Calculated properties

Task: estimate the r2SCAN result for Cd2CrMoO8 (I-4m2) (remark: doubtful).
Answer: conduction-band effective mass 4.08 m0

Task: estimate the PBE result for GeSc₄Te₇ (P-3m1, no. 164) (+1.6% biaxial strain in the (0001) plane).
Answer: conduction-band effective mass 0.66 m0

Q: What does r2SCAN give for ordered Hf₀.₅Zr₀.₅O₂ (Pc, no. 7) (-2% biaxial strain in the (100) plane)?
A: The conduction-band effective mass is 1.74 m0.

Task: estimate the GFN1-xTB (tight binding) result for ordered W₀.₇₅Mo₀.₂₅Se₂ (Imm2, no. 44) (+1% biaxial strain in the (001) plane) (remark: doubtful).
Answer: conduction-band effective mass 0.81 m0

Q: What does r2SCAN give for NaGaTe₂ (I4/mcm, no. 140) (at 1 GPa)?
A: The conduction-band effective mass is 0.22 m0.

Task: estimate the PBEsol result for WTeMo2O12 (P4) (-2.25% biaxial strain in the (100) plane) (remark: doubtful).
Answer: conduction-band effective mass 0.22 m0

Q: What does PBEsol give for 3C-SiC (+1% biaxial strain in the (001) plane)?
A: The conduction-band effective mass is 0.29 m0.
As measured, unstrained SiC (zincblende, F-43m) has an electron mass of 0.31 m_e.

Task: estimate the GFN1-xTB (tight binding) result for γ-CuI.
Answer: conduction-band effective mass 0.16 m0
Experimentally, it has an electron mass of 0.3 m_e (γ, zincblende).

Q: What does PBEsol give for wurtzite ZnS (P6₃mc, no. 186) (+1.5% biaxial strain in the (10-10) plane, other dimensions held)?
A: The conduction-band effective mass is 0.17 m0.
Experimentally, unstrained ZnS (P63mc) has an electron mass of 0.28 m_e (experimental value quoted from Madelung's 1992 compilation).

Q: What does PBE give for In8GeSiO16 (P-1) (at 4 GPa)?
A: The conduction-band effective mass is 0.21 m0.

Q: What does PBE+D4 give for In3AlGa2P6 (P31m) (-2% biaxial strain in the (0001) plane) (remark: doubtful)?
A: The conduction-band effective mass is 0.12 m0.

Q: What does PBEsol give for La₄CuAlO₈ (C2/m, no. 12) (+2.4% biaxial strain in the (010) plane, other dimensions held) (remark: doubtful)?
A: The conduction-band effective mass is 1.35 m0.